Computed values

Heusler Co₂ZrSn (Fm3̄m, #225) / r²SCAN / cell volume per atom: 15.3 A^3/atom [lab value: volume 15.13 Å³/atom (diffraction)]
intermetallic Pd₂Cu (Immm, #71) / r²SCAN / cell volume per atom: 13.9 A^3/atom
La₁₆CuIr₇O₄₈ (lanthanum copper iridium oxide) (P1̄, #2) / r2SCANh / cell volume per atom: 14.5 A^3/atom
CuMg4O5 (C2) / r2SCAN+U / cell volume per atom: 9.4 A^3/atom
ZrNbNi6 (Pmm2) / GGA-PBEsol / cell volume per atom: 12.3 A^3/atom
Sc₃HfN (scandium hafnium nitride) (P6₃/mmc, #194) / r²SCAN / cell volume per atom: 18.9 A^3/atom
intermetallic Co₃NiPt₅ (I4mm, #107) / r²SCAN / cell volume per atom: 13.5 A^3/atom
RbKCuVTe4 (P2/c) / r2SCAN+rVV10 / cell volume per atom: 33.6 A^3/atom